formula	symmetry	case	method	remark	result	experimental value
AlBN2	R3m	at 4.5 GPa	DFT-r2SCAN	-	lattice parameter a 2.835 Å; c lattice constant 13.91 Å; mass density 3.387 g/cm³; ⟨dNN⟩ 1.635 Å; minimum first-shell distance around Al 1.791 Å; maximum first-shell bond length around aluminum 1.862 Å	-
GaAl3AsSb3	Amm2, orthorhombic	-	DFT-PBEsol	without LO-TO splitting	top zone-centre optical mode 344 1/cm	-
InAl3P2As2	R3m	-	DFT-PBEsol	-	frequency of the lowest Γ-point optical mode (negative values denote imaginary frequencies) 50.35 1/cm; mean clamped-ion dielectric constant 9.556; n∞ (orientational average) 3.091; Δn (ne − no) 0.022	-
SrCaAgP	F-43m, cubic	-	DFT-r2SCAN	-	mass density 4.428 g/cm³; ⟨dNN⟩ 3.190 Å; lattice parameter a 7.367 Å; mean P-site bond distance (CN = 8) 3.190 Å	-
InAl3Ga3P4Sb3	Cm, monoclinic	-	DSH	-	theoretical direct band gap 0.993 eV	-
ordered Sn0.5Si0.5O2	C222_1, orthorhombic	-	DFT-r2SCAN	-	me* 0.54 m_0	-
KLa2FeO6	R-3, rhombohedral	-	PBEsol+SOC	-	max. atomic spin moment ms 2.326 μB; max. abs. orbital moment on a single atom 0.007 μB	-
Rb3CdH5	I4/mcm, tetragonal	(001) plane strained biaxially by +2.4%, remaining dimensions unchanged	DFT-PBEsol	-	theoretical direct band gap 3.055 eV	-
LuCuSi	P6_3/mmc, hexagonal	-	vdW-DF-cx	doubtful: it includes the strain energy of another functional's geometry	ΔHf -0.65 eV per atom	-
Co2AuSn2	P3m1, trigonal	P = 3 GPa	DFT-r2SCAN	-	volume 16.7 Å3/atom	-
Cs2LiInF6	P-3m1, trigonal	-	DFT-HSE06	-	frequency of the lowest Γ-point optical mode (negative values denote imaginary frequencies) 38.94 1/cm	-
MnPt	Pmma	-	DFT-HSE06	not the ground state; doubtful	theoretical bandgap 0.00 eV	MnPt (P4/mmm): band gap 0 eV (metallic, no gap)
TlNbOBr4	C2, monoclinic	P = 2 GPa	rVV10	without LO-TO splitting	top zone-centre optical mode 618 1/cm	-
La3YBi4	Cmmm, orthorhombic	+6.75% shear, axes [100] and [001]	r2SCAN+SOC	-	density of states N(E) averaged over approximately EF ± 0.2 eV 0.141 states/eV per atom; strain energy 27.44 meV/atom; shear stress 3.718 GPa	-
Cu2CdSiS2Te2	Fmm2, orthorhombic	P = 2 GPa	HSE12s	-	theoretical direct band gap 1.322 eV	-
P4Te3	R-3m, rhombohedral	P = 1.5 GPa	DFT (LDA)	-	density of states N(E) averaged over approximately EF ± 0.2 eV 0.185 states/eV per atom	-